| Formula | Symmetry | Case | Method | Remark | Result | lab value |
|---|---|---|---|---|---|---|
| MgHg2ZnTe2S2 | Fmm2, No. 42 | - | LDA | - | volume per atom 27 Å³/atom | - |
| Ni3In2Sb | P6/mmm | - | AM05 | - | calculated E_g 0.0 eV | - |
| Rb2TlInO4 | P2/m, No. 10 | +2% (010) biaxial strain, out-of-plane dimension fixed | PBEsol | doubtful | mean electronic dielectric constant ε_∞ 4.730; orientationally averaged refractive index in the long-wavelength limit 2.175 | - |
| Ti2Co2Ag | Immm, No. 71 | - | PBEsol | - | volume per atom 14 Å³/atom | - |
| Rh10NiPt | I4/mmm, No. 139 | - | vdW-DF2 | - | DOS within ~0.4 eV of E_F 1.766 states/eV per atom; spin polarisation of the electronic states near the Fermi level -2.53 %; maximum site-projected spin moment 0.592 Bohr magnetons; excess enthalpy over a mechanical mixture of P4/mmm Rh5Pt and P4/mmm Rh5Ni -4.321 meV per atom | - |
| BiSI (bismuth sulfoiodide) | P3m1, No. 156 | - | r2SCAN+D3(BJ) | - | volume per atom 33 Å³/atom | BiSI (Pnma): volume = 29.62 Å³/atom (diffraction) |
| SrCa5P3At3 | Cm, No. 8 | under an applied pressure of 1.5 GPa | rev-vdW-DF2 | - | calculated E_g^dir 1.857 eV | - |
| TbCu2Al3 | P6/mmm, No. 191 | - | PBEsol | - | formation energy per atom -0.4 eV per atom | - |
| Sn2Pb5Si | P3m1 | - | HSE06 | - | calculated E_g 0.0 eV | - |
| YPdCu2 | Fm-3m | - | SCAN+rVV10 | - | formation energy per atom -0.3 eV per atom | - |
| Ca2ZnO2ClBr | I4mm, No. 107 | - | SevenNet-l3i5+D3(BJ) (machine-learned potential) | - | G_VRH 32.36 GPa; Hill Young's modulus E_H 81.48 GPa; elastic constant C11 140.1 GPa; elastic constant C12 78.09 GPa; elastic constant C13 29.31 GPa; elastic constant C33 49.79 GPa | - |
| WMo2Se2Te4 | P-6m2, No. 187 | - | mBEEF | - | calculated E_g^dir 0.541 eV | - |